Simulation summary

At the r2SCAN level, CuBi₂ReO₆ (C2/m) (remark: doubtful: two programs disagree under PBEsol) shows an a-axis lattice constant of 10.08 Å, a lattice parameter c of 5.192 Å and a conventional-cell β of 110.0 °.
According to SOGGA11, TiGe₂ (I4/mmm) has a volume per atom of 17 Å³ per atom. Experiment gives TiGe2 (Fddd) a volume of 15.97 Å³/atom (diffraction).
At the BLYP level, Y₂Cu₂Te₃S (Cm) shows an energy relative to the composition-weighted average of YCuS₂ and YCuTe₂ in their P3m1 forms of 46.06 meV/atom.
According to rigid-ion Morse (force field), LiNbO3-type MgTiO₃ has a bulk modulus B0 of 195 GPa. In experiments on MgTiO3 (R-3), the bulk modulus is 161 GPa (single crystal, high-pressure single-crystal X-ray diffraction).
At the r2SCAN+SOC level, Al4AsSbBi2 (P2/m) (remark: doubtful) shows an electronic density of states near the Fermi level (within about 0.2 eV) of 0.422 states/eV per atom.
According to HISS, RbBrF2 (R-3m) (-1.5% biaxial strain in the (0001) plane) has a volume per atom of 27 Å³ per atom.
According to HSE06, Rb₂NiO₂ (I4/mmm) has a maximum phonon frequency at Γ (simulation cell) of 843.9 1/cm and a largest local magnetic moment (spin contribution) of 1.464 μB.
According to PET-OMAD-S (machine-learned potential), SrLa₂Hg₃ (P4/mmm) has a VRH shear modulus G of 15.49 GPa, an E_Hill of 41.87 GPa, a stiffness matrix element C11 of 55.89 GPa, a stiffness matrix element C12 of 42.18 GPa, a stiffness matrix element C13 of 41.53 GPa and a stiffness matrix element C33 of 61.78 GPa.
At the HSE06 level, BaCaPd (P2₁/m) shows a calculated bandgap energy of 0.0 eV.
According to PBEsol, BaBiO2I (I4mm) has a static dielectric constant ε0 of 24.
According to r2SCANh, Al8P4As3Sb (P3m1) (-0.75% uniaxial strain along [11-20]) has a calculated lowest direct bandgap of 1.391 eV.
At the HSE06 level, Pb2CuO2F2 (I4/mmm) (remark: without LO-TO splitting) shows a maximum zone-center phonon frequency (no LO-TO splitting) of 592 1/cm.
According to PBEsol, BaRu (P6₃/mmc) has a c-axis resistivity scaling figure of merit (ρ0λ) of 4.571 10⁻¹⁶ Ω m².
At the LDA level, SrCaMgPSb (Cmc2₁) (on the lattice of SrCaMgAsSb) shows a calculated bandgap energy of 0.9 eV.
At the r2SCAN level, Zr₄CdGa (I422) (+2% uniaxial strain along [110], other dimensions held) (remark: without LO-TO splitting) shows a maximum zone-center phonon frequency (no LO-TO splitting) of 242 1/cm.
At the MACE-MPA-0 (machine-learned potential) level, CsHO (Cmc2₁) (+3% biaxial strain in the (001) plane) shows a volume per atom of 21 Å³ per atom.
According to r2SCAN, LaCuHfS₄ (Imma) has a hole effective mass mh* harmonically averaged over directions of 0.540 m_e.
According to HSE06, Cu2ZnSnS4 (I-4) has a calculated bandgap energy of 1.4 eV.
At the LDA level, wurtzite-kesterite Ag₂ZnSnS₄ shows a volume per atom of 22 Å³ per atom.
At the WC level, ZrAs (P6₃mc) (remark: doubtful: it includes the strain energy of another functional's geometry) shows a relative energy E_rel (reference: P63/mmc structure) of 872.2 meV/atom.
According to r2SCAN+SOC, CuBSe₂ (C2/m) (remark: doubtful: it includes the strain energy of another functional's geometry) has a formation energy from the elements of -0.1 eV per atom.
At the HSE06 level, SrCaSc4O8 (F-43m) (+1.5% biaxial strain in the (110) plane) (remark: without LO-TO splitting) shows a maximum zone-center phonon frequency (no LO-TO splitting) of 639 1/cm.
At the HISS+SOC level, La₃SbBiAs (C2/c) (at 1.5 GPa) shows an electronic density of states near the Fermi level (within about 0.4 eV) of 0.115 states/eV per atom.
According to r2SCAN, V2AlC (R-3m) has a volume per atom of 12 Å³ per atom.
According to HSE06, ZnTe (F-43m) (+0.75% biaxial strain in the (111) plane) has a calculated lowest direct bandgap of 2.128 eV. When unstrained ZnTe (F-43m) is measured, the band gap is 2.26 eV.
At the r2SCAN level, hexagonal CdS (+1% uniaxial strain along [0001]) shows an a-axis lattice constant of 4.151 Å, a lattice parameter c of 6.834 Å, a ρ_calc of 4.706 g/cm³, an average nearest-neighbor distance of 2.547 Å, a shortest bond length from S to its first coordination sphere of 2.547 Å and a maximum distance from S to its first-shell neighbors of 2.555 Å. In experiments on unstrained CdS (P63mc), the density is 4.87 g/cm³. In experiments on unstrained CdS (wurtzite, P63mc), a = 4.14, c = 6.72 Å (298 K).
At the optB86b-vdW+U level, Mg₂Sb₂O₇ (C2/m) shows a volume per atom of 14 Å³ per atom.
According to WC, In₃GaSeS₃ (Pm) (-3% biaxial strain in the (001) plane, other dimensions held) has a calculated lowest direct bandgap of 1.711 eV.
At the PBEsol level, Cs₂Pd₃Se₄ (Fmmm) (remark: doubtful) shows a mean clamped-ion dielectric constant of 7.372 and an isotropically averaged refractive index n(λ → ∞) of 2.715.
At the PBEsol level, CaMg₅As₄ (P3̄m1) shows a formation energy from the elements of -0.8 eV per atom.
According to PBEsol, Sr₂Mg₃Ga (R3̄m) has a volume per atom of 28 Å³ per atom.
At the r2SCAN level, AgAlS₂ (P4̄m2) (at 0.5 GPa) shows a static dielectric constant ε0 of 8.